Simulation summary

CrSbF10 (#14)
functional: r2SCAN+U+rVV10
volume: 12.9 Å³/atom

KV4O10 (#28)
functional: r2SCAN+U
volume: 14.4 Å³/atom
lab value: KV4O10 (Cmcm): volume = 13.26 Å³/atom (diffraction)